DFT results

Within PBEsol, Reuss's bound at 300 K, on the crystal relaxed again in that, Fe2As in P4/nmm is found to have a bulk modulus of 153 GPa. As measured, it has a bulk modulus of 168.6 GPa (high-pressure synchrotron X-ray diffraction).

gillespite (BaFeSi₄O₁₀) was studied in vdW-DF2, Reuss's bound, as under hydrostatic pressure, where its bulk modulus equals 77 GPa. As measured, it has a bulk modulus of 62 GPa (gillespite I (tetragonal), single crystal, isothermal, static compression).